Computed values

When ordered Si₀.₅Ge₀.₅ (R-3m, #166) (biaxially strained by -1.5% in the (11-20) plane) is calculated with GFN1-xTB (tight binding), the volume is 22.7 Å³ per atom. When dhcp Al is calculated with PET-OMAD-S (machine-learned potential), the volume is 16.2 Å³ per atom. Measurements on Al (Fm-3m) find a volume of 16.41 Å³/atom (diffraction). When Ca1 Fe4 Ta1 (F-43m, #216) is calculated with MACE-MPA-0 (machine-learned potential), the volume is 14.6 Å³ per atom. When ordered In₀.₅Al₀.₅N (Cm, #8) is calculated with r²SCAN, the volume is 12.8 Å³ per atom. We ran PBE+D3(BJ) on ordered GaSe₀.₁₂₅S₀.₈₇₅ (P3m1, #156) (pressurized to 2 GPa) and found that its volume is 20.8 Å³ per atom. We ran vdW-DF on HfZr2TiO8 (Amm2) and found that its volume is 11.6 Å³ per atom. We ran PBE+D3(BJ) on ordered Hf₀.₂₅Zr₀.₂₅Ti₀.₅Se₂ (P2/m, #10) and found that its volume is 22.3 Å³ per atom. When rhombohedral LiNbO₃ (R3c, #161) is calculated with GGA-PBEsol, the volume is 10.5 Å³ per atom. When it is measured, the volume is 10.55 Å³/atom (diffraction). We ran PET-OMAD-S+D3(BJ) (machine-learned potential) on ordered Zn₁.₅Cd₀.₅SnO₄ (Pm, #6) and found that its volume is 11.8 Å³ per atom. We ran PBE+D3(BJ) on GaSe (P63/mmc) and found that its volume is 20.5 Å³ per atom. Measurements on GaSe (P-6m2) find a volume of 24.14 Å³/atom (diffraction). We ran GGA-PBEsol on ordered EuIn₀.₅Al₁.₅ (R-3m, #166) and found that its volume is 22.2 Å³ per atom. When ordered K₀.₅Li₀.₅TaO₃ (R32, #155) is calculated with GGA-PBE, the volume is 12.4 Å³ per atom. When Bi2 Ca1 O6 Sn1 (R-3, #148) (biaxially strained by +1.5% in the (0001) plane) is calculated with MACE-MPA-0+D3(BJ) (machine-learned potential), the volume is 15.5 Å³ per atom. We ran GGA-PBE on Al1 B1 Ti3 (Pm-3m, #221) and found that its volume is 15.6 Å³ per atom. When Ge3 Ni4 Pt3 Si1 (P3m1, #156) (biaxially strained by +0.8% in the (0001) plane) is calculated with MACE-MPA-0 (machine-learned potential), the volume is 14.5 Å³ per atom. We ran PET-MAD-S 1.6 (machine-learned potential) on Sr2Zr2Ir4Ga (C2/m) (remark: doubtful: it relaxed to a cell whose proportions differ from the given one's by over 8%) and found that its volume is 20.6 Å³ per atom. We ran MACE-MPA-0 (machine-learned potential) on Hf1 O6 Ru1 Sn2 (C2/m, #12) and found that its volume is 13.2 Å³ per atom. When B1 P1 (P6₃/mmc, #194) is calculated with DFT-LDA, the volume is 15.4 Å³ per atom. Measurements on B1 P1 (F-43m) find a volume of 11.68 Å³/atom (diffraction). We ran PET-OMat-S (machine-learned potential) on half-Heusler LiZnP (under uniaxial strain of -0.5% in the [001] direction) and found that its volume is 15.8 Å³ per atom. Measurements on unstrained LiZnP (F-43m) find a volume of 16.08 Å³/atom (diffraction). We ran rev-vdW-DF2 on Re1 S1 Te1 (Pm, #6) and found that its volume is 21.5 Å³ per atom. Measurements on Re1 S1 Te1 (F-43m) find a volume of 21.19 Å³/atom (diffraction). We ran MACE-MPA-0 (machine-learned potential) on Ge2 Ir1 Ni3 Si2 (Pm, #6) (biaxially strained by +1% in the (001) plane) and found that its volume is 13.7 Å³ per atom. We ran r²SCAN on fluorite-type LaH₂ and found that its volume is 15.1 Å³ per atom. Experiment gives LaH2 (Fm-3m) a volume of 15.09 Å³/atom (diffraction). We ran GGA-PBE on As1 Fe1 Li1 (P4/nmm, #129) (treated as non-magnetic) and found that its volume is 14.6 Å³ per atom. Experimentally, As1 Fe1 Li1 (P4/nmm) has a volume of 14.94 Å³/atom (100 K, diffraction). We ran PET-OMat-S (machine-learned potential) on Mo1 Ta1 (Cmmm, #65) and found that its volume is 16.9 Å³ per atom.